Q: What does MS2 give for In2Al4As5P (Cm) (remark: doubtful: it includes the strain energy of another functional's geometry)?
A: The ΔHf is -0.48 eV/atom.

Q: What does GGA-PBE give for luzonite-type In0.25Ga0.75N?
A: The ΔHf is -0.28 eV/atom.

Task: estimate the GGA-PBEsol result for La2Be3As4 (P-6m2).
Answer: ΔHf -0.54 eV/atom

Task: estimate the RPBE result for a sheet of Ca2CuO2Br2 (I4/mmm) (1 layer) (remark: doubtful: it includes the strain energy of another functional's geometry).
Answer: ΔHf -1.79 eV/atom

Q: What does SevenNet-0 (machine-learned potential) give for Sc3Lu5Te (P-62m)?
A: The ΔHf is -0.27 eV/atom.

Q: What does GGA-PBEsol give for CrB-type calcium monosilicide?
A: The ΔHf is -0.58 eV/atom.
Experimentally, it has a formation enthalpy of -99.21 kJ/mol (powder, 298 K, Knudsen effusion mass spectrometry and microbalance).

Q: What does PET-OMAD-S (machine-learned potential) give for In2Te2S (Cm)?
A: The ΔHf is -0.33 eV/atom.

Task: estimate the DFT-LDA result for AlNbTiC (P-6m2) (remark: doubtful: it includes the strain energy of another functional's geometry).
Answer: ΔHf -0.71 eV/atom

Q: What does PET-OMat-S (machine-learned potential) give for ordered Ta0.25Nb0.75C (Pm-3m)?
A: The ΔHf is -0.55 eV/atom.

Task: estimate the PBE+D3(BJ) result for BiAsSeTe2 (R3m).
Answer: ΔHf -0.16 eV/atom

Q: What does GGA-PBEsol give for an atomically thin sheet of MoTaTe2Se2?
A: The ΔHf is -0.51 eV/atom.

Q: What does PBEsol+D3(BJ) give for GaAl3Sr4Ge4 (P-6m2) (remark: doubtful: it includes the strain energy of another functional's geometry)?
A: The ΔHf is -0.52 eV/atom.

Q: What does r²SCAN+D3(BJ) give for Sn2GeSe6 (C2/m)?
A: The ΔHf is -0.34 eV/atom.

Task: estimate the vdW-DF result for vanadium diselenide (P-3m1) (remark: doubtful: it includes the strain energy of another functional's geometry).
Answer: ΔHf -0.59 eV/atom

Q: What does PBE+D3(BJ) give for an atomically thin sheet of Zr2S2SeTe (Pm) (1-layer)?
A: The ΔHf is -1.28 eV/atom.

Q: What does PBE+D3(BJ) give for a sheet of W3ReS6Se2 (Cm) (1 layer)?
A: The ΔHf is -0.60 eV/atom.

Q: What does DFT-LDA give for SnFe8Ti4C3 (Pm-3m)?
A: The ΔHf is 0.24 eV/atom.

Task: estimate the GGA-PBE result for InSc2Y2N5 (R3m).
Answer: ΔHf -1.36 eV/atom

Task: estimate the MACE-MPA-0+D3(BJ) (machine-learned potential) result for LuNaO2 (I41/amd).
Answer: ΔHf -3.12 eV/atom

Q: What does GGA-PBE give for Sn3CuZr5 (P63/mcm)?
A: The ΔHf is -0.55 eV/atom.

Task: estimate the GGA-PBE result for ZrHfCN (R3m) (remark: doubtful: it includes the strain energy of another functional's geometry).
Answer: ΔHf -1.47 eV/atom

Task: estimate the GGA-PBE result for AlGa2N2P (Cm).
Answer: ΔHf -0.45 eV/atom

Task: estimate the DFT-LDA result for arsenic triselenide (P21/c) (remark: doubtful: it includes the strain energy of another functional's geometry).
Answer: ΔHf -0.07 eV/atom
Experiment gives As2Se3 (P21/c) a formation enthalpy of -102.5 kJ/mol (monoclinic, 298.15 K).

Q: What does GGA-PBE give for BiAsFeAlO6 (R3)?
A: The ΔHf is -1.52 eV/atom.